{"compound": "Ti2O3 (dititanium trioxide)", "space_group": "#9", "method": "r²SCAN+U", "mean atomic volume [Å³ per atom]": 11.3, "lab value": "Ti2O3 (R-3c): volume 10.44 Å³/atom (diffraction)"}